Calculations on LaW2Si2C in P4/mmm with MACE-MPA-0 (machine-learned potential) (remark: without LO-TO splitting) yield a highest zone-center phonon frequency of 519 cm⁻¹.
With PET-OMat-S (machine-learned potential), we obtain for CoPd₂ in I4/mmm, tetragonal (remark: without LO-TO splitting) a highest zone-center phonon frequency of 227 cm⁻¹.
Calculations on Hf₅Ru₃ in P4/mmm, tetragonal with PET-OMAD-S (machine-learned potential) (remark: without LO-TO splitting) yield a highest zone-center phonon frequency of 196 cm⁻¹.
Calculations on LaAuPb in P6₃mc, hexagonal with r2SCAN meta-GGA (remark: without LO-TO splitting) yield a highest zone-center phonon frequency of 137 cm⁻¹.
With PET-OMat-S (machine-learned potential), we obtain for YRu₂P₂ in P4/nmm, tetragonal (remark: without LO-TO splitting) a highest zone-center phonon frequency of 402 cm⁻¹.
With MACE-MPA-0 (machine-learned potential), we obtain for Pt₄NiCd in P4/mmm, tetragonal (remark: without LO-TO splitting) a highest zone-center phonon frequency of 216 cm⁻¹.
In experiments on C3H5N3O4 (Cc), the highest zone-centre phonon is 3142 cm⁻¹ (infrared). With PET-MAD-S 1.6+D3(BJ) (machine-learned potential), we obtain for C₃H₅N₃O₄ in Cc, monoclinic (remark: without LO-TO splitting) a highest zone-center phonon frequency of 3323 cm⁻¹.
With rev-vdW-DF2, we obtain for CaSnO₂ in Pmmn, orthorhombic (remark: without LO-TO splitting) a highest zone-center phonon frequency of 667 cm⁻¹.
With r2SCAN+D3(BJ), we obtain for C10H20MgO12 in P-1 (at 0.5 GPa) (remark: without LO-TO splitting) a highest zone-center phonon frequency of 3608 cm⁻¹.
Calculations on Eu₃Mg₄Y in P4/mmm, tetragonal with HSE06 hybrid DFT (remark: without LO-TO splitting) yield a highest zone-center phonon frequency of 198 cm⁻¹.
With DFT (PBEsol), we obtain for Y₂Zn₂Cd in P4/mbm, tetragonal (remark: without LO-TO splitting) a highest zone-center phonon frequency of 209 cm⁻¹.
Calculations on Sc₄GaN₅ in I4/m, tetragonal with MACE-MPA-0 (machine-learned potential) (remark: without LO-TO splitting) yield a highest zone-center phonon frequency of 552 cm⁻¹.
With PET-OMat-S (machine-learned potential), we obtain for TaNb5N6 in Amm2 (remark: without LO-TO splitting) a highest zone-center phonon frequency of 650 cm⁻¹.
Calculations on V8Ru3Pd in P4/mmm with r2SCAN meta-GGA (remark: doubtful; without LO-TO splitting) yield a highest zone-center phonon frequency of 355 cm⁻¹.
With SevenNet-0 (machine-learned potential), we obtain for strontium pyrotantalate in C2/m, monoclinic (remark: without LO-TO splitting) a highest zone-center phonon frequency of 852 cm⁻¹.
With PET-OMat-S (machine-learned potential), we obtain for SrTiIrAl in F-43m (remark: without LO-TO splitting) a highest zone-center phonon frequency of 267 cm⁻¹.